Simulation summary

Q: What does PBEsol give for fluorite-type SrCl$_2$ (Fm$\bar{3}$m)?
A: The mean atomic volume is 27.5 Å³/atom.
When it is measured, the volume is 28.23 Å³/atom (diffraction).

Task: estimate the AM05 result for chalcopyrite SnZnP$_2$ (I$\bar{4}$2d).
Answer: heat of formation -0.19 eV atom⁻¹
Measurements on it find a formation enthalpy of -86.6 kJ/mol.

Q: What does LC-ωPBE give for Zn$_3$P$_2$S$_8$ (P$\bar{4}$n2) (geometry optimized with r2SCAN)?
A: The calculated E$_{gap}$ is 8.65 eV.
Measurements on it find a band gap of 3.12 eV (optical).

Q: What does LAK give for B1 LiBr?
A: The a is 5.518 Å.
In the lab, LiBr (Fm-3m) shows a = 5.49 Å (298 K).

Task: estimate the r2SCAN result for L12 Pt$_3$Cr (Pm$\bar{3}$m).
Answer: heat of formation -0.34 eV atom⁻¹

Task: estimate the r2SCAN result for siderite (FeCO$_3$).
Answer: a 4.679 Å and lattice constant c 15.269 Å
As measured, it has a = 4.68, c = 15.36 Å.

Task: estimate the AM05 result for rock-salt BaSe (Fm$\bar{3}$m).
Answer: heat of formation -2.05 eV atom⁻¹
When it is measured, the formation enthalpy is -364 kJ/mol (cubic).

Q: What does LDA give for rock-salt NbC?
A: The a is 4.427 Å.
Experimentally, it has a = 4.469 Å (B1 (NaCl), MC_x).